crystal; space group; case; method; result; lab value
PdAg₃; I4/mmm, No. 139; -; HISS; near-Fermi-level density of states (DOS, window half-width ≈ 0.2 eV) 0.210 states/eV per atom; -
LaScO₃; R3̄, No. 148; cell parameters taken from LaLuO₃; r²SCAN; theoretical minimum direct band gap 4.521 eV; unstrained LaScO3 (Pnma): band gap = 6.0 eV (onset of optical conductivity)
ScPd₂Ga₂; P3̄m1, No. 164; -; PBEsol; resistivity ρ at 300 K 13.9 μΩ-cm; -
TiIrHgAl; F-43m; -; SCAN; volume 15.7 Å³ per atom; -
rock-salt HfN; Fm-3m; +2.4% uniaxial strain along [111], other dimensions held; PBEsol; "near-Fermi-level density of states (DOS, window half-width ≈ 0.2 eV) 0.304 states/eV per atom; mean magnitude of the group velocity on the Fermi surface 10.70 10⁵ m/s; elastic strain energy 8.956 meV atom⁻¹; uniaxial stress σ (positive in tension) 10.48 GPa"; -
AlGaAsSb; R3m, No. 160; -; OFR2; formation energy -0.27 eV atom⁻¹; -
ordered TaW₀.₅Mo₀.₅; P4mm, No. 99; -; HSE06; theoretical energy band gap 0.00 eV; -
MgZn4O5; I4/mmm; -; GW (G0W0 from r²SCAN); theoretical minimum direct band gap 4.161 eV; Zn0.8Mg0.2O (alloy, Fm-3m): smallest direct gap = 4.73 eV (film, abstract says band gap)